First-principles data

[DFT-HSE06] HfW2O8 (C2/m): computed VBM–CBM gap = 4.97 eV
[DFT-r2SCAN] V2AlB6 (P6/mmm): computed VBM–CBM gap = 0.00 eV
[DD-r²SCANH with spin-orbit coupling] Cs2AgInCl6 double perovskite (Fm-3m): computed VBM–CBM gap = 3.89 eV
[DFT-r2SCAN] NaPd2Tl3 (Cmcm): computed VBM–CBM gap = 0.00 eV
[r²SCAN+D4] CdMoTeO6 (P-421m): computed VBM–CBM gap = 3.52 eV; vs measured: band gap 3.59 eV (tetragonal)
[DFT-HSE06] Sr3SiO5 (I4/mcm): computed VBM–CBM gap = 5.56 eV
[DFT-HSE06] Ba2NiWO6 (Fm-3m): computed VBM–CBM gap = 4.50 eV; vs measured: band gap 3.2 eV (powder, UV-visible diffuse reflectance)
[DFT-HSE06] AuTa3O8 (Ibam): computed VBM–CBM gap = 2.62 eV
[DFT-r2SCAN] RbAu5 (P6/mmm): computed VBM–CBM gap = 0.00 eV
[DFT-HSE06] CdSeO3 (Pnma): computed VBM–CBM gap = 4.76 eV
[G0W0 with spin-orbit coupling] RbLuO2 (R-3m): computed VBM–CBM gap = 5.65 eV
[r²SCAN+rVV10] stannite CuZn2GaS4: computed VBM–CBM gap = 1.78 eV
[DFT-r2SCAN] Zr5O2N (C2/c): computed VBM–CBM gap = 0.00 eV
[DFT-HSE06] double perovskite La2MgTiO6: computed VBM–CBM gap = 4.95 eV
[DFT-HSE06] Tl4V2O7 (P-3m1): computed VBM–CBM gap = 3.44 eV
[DFT-HSE06] Ba3SrNb2O9 (P63/m): computed VBM–CBM gap = 5.18 eV